{"formula": "Ti2SrBaO6", "sg": "Fm-3m", "xc": "DFT (PBEsol)", "formation energy [eV per atom]": -3.23}
{"formula": "SnCd2O4", "sg": "Pbam", "xc": "DFT (PBE)", "formation energy [eV per atom]": -1.30}
{"formula": "skutterudite CoAs3", "xc": "r²SCAN+rVV10", "formation energy [eV per atom]": -0.30}
{"formula": "CsCl-type RuSc", "xc": "vdW-DF3-opt2", "formation energy [eV per atom]": -0.55, "experiment": "formation enthalpy = -89 kJ/mol (powder, direct synthesis calorimetry)"}
{"formula": "Co3Nb", "sg": "P63mc", "xc": "rVV10", "formation energy [eV per atom]": -0.12, "experiment": "Co3Nb (phase not stated): formation enthalpy = -14.1 kcal/mol, or -0.153 eV/atom (298 K)"}
{"formula": "BaHgS2", "sg": "Pmc21", "xc": "DFT (PBE)", "formation energy [eV per atom]": -1.19}
{"formula": "chalcopyrite InAgTe2", "xc": "B3LYP", "formation energy [eV per atom]": -0.47, "experiment": "formation enthalpy = -115.1 kJ/mol (powder, 298 K, solid-state EMF at 420-489 K)"}
{"formula": "YbAl2", "sg": "Fd-3m", "xc": "OFR2", "formation energy [eV per atom]": -0.48}
{"formula": "YLiF4", "sg": "I41/a", "xc": "r²SCAN+rVV10", "formation energy [eV per atom]": -4.09}
{"formula": "In3AgK2Se6", "sg": "C2/c", "xc": "r²SCAN0", "formation energy [eV per atom]": -1.02}
{"formula": "KAl3(SO4)2(OH)6", "sg": "R-3m", "xc": "RPBE", "formation energy [eV per atom]": -1.66, "experiment": "formation enthalpy = -5169.8 kJ/mol (alunite, 298 K, synthetic, almost stoichiometric)"}
{"formula": "defect chalcopyrite Ga2HgS4", "xc": "SCAN", "formation energy [eV per atom]": -0.63}
{"formula": "Ni2YB2C", "sg": "I4/mmm", "xc": "MS2", "formation energy [eV per atom]": -0.45}
{"formula": "strontianite (SrCO3)", "xc": "revPBE", "formation energy [eV per atom]": -2.16, "experiment": "formation enthalpy = -291.9 kcal/mol (strontianite, 298 K)"}
{"formula": "RbBO2", "sg": "R-3c", "xc": "revPBE", "formation energy [eV per atom]": -2.17, "experiment": "formation enthalpy = -971 kJ/mol, or -2.516 eV/atom (298 K)"}
{"formula": "SnFeRh2", "sg": "I4/mmm", "xc": "HSE06, corrected for spin-orbit coupling", "formation energy [eV per atom]": -0.64}
{"formula": "FeOCl", "sg": "Pmmn", "xc": "vdW-DF2", "formation energy [eV per atom]": -1.31, "experiment": "formation enthalpy = -1.42 eV/atom (powder, 298.15 K, HCl solution calorimetry)"}
{"formula": "CaAl4O7", "sg": "C2/c", "xc": "SCAN", "formation energy [eV per atom]": -3.36, "experiment": "formation enthalpy = -4025.8 kJ/mol (298 K)"}
{"formula": "KSb", "sg": "P21/c", "xc": "r²SCAN, corrected for spin-orbit coupling", "formation energy [eV per atom]": -0.58, "experiment": "formation enthalpy = -83 kJ/mol (298 K, thermochemical tables)"}
{"formula": "WOCl4", "sg": "I4", "xc": "DFT-LDA", "formation energy [eV per atom]": -1.44, "experiment": "formation enthalpy = -671 kJ/mol (298 K)"}
{"formula": "Nb2CAs MAX phase", "xc": "PBE+D3", "formation energy [eV per atom]": -0.72}
{"formula": "Ni2P", "sg": "P-62m", "xc": "BLYP", "formation energy [eV per atom]": -0.31, "experiment": "formation enthalpy = -44 kcal/mol (298 K)"}
{"formula": "Cu2CeSi2", "sg": "I4/mmm", "xc": "revPBE", "formation energy [eV per atom]": -0.57}
{"formula": "holmium orthoferrite (FeHoO3)", "xc": "DFT (PBE)", "formation energy [eV per atom]": -2.43, "experiment": "formation enthalpy = -1364 kJ/mol (298.15 K, solid-state electrochemical cells and DSC)"}
{"formula": "otavite (CdCO3)", "sg": "R-3c", "xc": "BLYP", "formation energy [eV per atom]": -1.35, "experiment": "formation enthalpy = -750.6 kJ/mol"}
{"formula": "Rh3Ce", "sg": "Pm-3m", "xc": "optB86b-vdW", "formation energy [eV per atom]": -0.61}
{"formula": "tetragonal BiOCl", "xc": "r²SCAN+rVV10", "formation energy [eV per atom]": -1.50, "experiment": "formation enthalpy = -371 kJ/mol, or -1.28 eV/atom (298 K)"}
{"formula": "alpha-InCl", "sg": "P213", "xc": "vdW-DF-cx", "formation energy [eV per atom]": -0.92, "experiment": "formation enthalpy = -44.5 kcal/mol (298 K)"}
{"formula": "Cs2Ba3P4O14", "sg": "P212121", "xc": "revPBE", "formation energy [eV per atom]": -2.49}
{"formula": "A15 AuZr3", "sg": "Pm-3n", "xc": "HSE06 hybrid DFT", "formation energy [eV per atom]": -0.34}
{"formula": "Co3YB2", "sg": "P6/mmm", "xc": "BEEF-vdW", "formation energy [eV per atom]": -0.45}
{"formula": "Li2GeO3", "sg": "Cmc21", "xc": "r²SCANh", "formation energy [eV per atom]": -2.14}